At the PBE level, MnCoLuO₄ in R3m (-1.5% biaxial strain in the (0001) plane) shows a magnetic moment of 0.97 μB/atom.
According to PBEsol, manganese disulfide (MnS₂) in Pa3̄ (spins ferromagnetic) has a magnetic moment of 0.33 μB/atom.
According to PBE, Ga2CS in P3m1 (remark: without LO-TO splitting) has a highest zone-center phonon of 618 cm-1.
According to PBEsol, WMoO6 in P6/mmm (remark: doubtful: the gap is so narrow that the bands may be inverted) has an electron effective mass of 0.22 m_e.
According to r2SCAN, RbNiCl3 in P63/mmc (-1.5% biaxial strain in the (0001) plane) has a magnetic moment of 0.40 μB/atom.
According to PET-OMat-S (machine-learned potential), AlN in F-43m (+1.5% uniaxial strain along [111]) has an energy relative to the unstrained cell of 2.957 meV/atom and a uniaxial stress, positive in tension of 5.953 GPa.
At the LDA level, AlCNi₃ in Pm3̄m (+1.5% uniaxial strain along [110]) shows a density of states within about 0.2 eV of the Fermi level of 0.416 states/eV per atom.
At the HSE06@PBE level, CsCl-type cesium bromide in Pm3̄m (at 4 GPa) shows a computed smallest direct gap of 5.779 eV. In the lab, CsBr (Pm-3m) at ambient pressure shows a band gap of 7.3 eV.
At the MACE-MPA-0 (machine-learned potential) level, orthorhombic nickel monosilicide in Pnma (-2% biaxial strain in the (010) plane) shows an energy relative to the unstrained cell of 3.595 meV/atom and a mean in-plane stress, positive in tension of -2.284 GPa.
According to r2SCAN, ZrSi₃C₂Ge₂ in Amm2 has a formation energy of 0.16 eV/atom.
At the PET-MAD-S 1.6 (machine-learned potential) level, Al₄Ga₃YN₈ in Pm shows a formation energy of -1.20 eV/atom.
At the PBEsol level, trititanium aluminide (Ti₃Al) in P6₃/mmc (-1.5% biaxial strain in the (0001) plane) shows a lattice constant a of 5.598 Å, a lattice constant c of 4.641 Å, a density of 4.499 g/cm³, a mean distance to the nearest neighbour of 2.759 Å, a shortest distance from Ti to its first shell of neighbours of 2.746 Å and a longest distance from Ti to its first shell of neighbours of 2.852 Å. Measurements on unstrained Ti3Al (DO19, P63/mmc) find a = 5.77, c = 4.62 Å. Measurements on unstrained Ti3Al (P63/mmc) find a density of 4.2 g/cm³.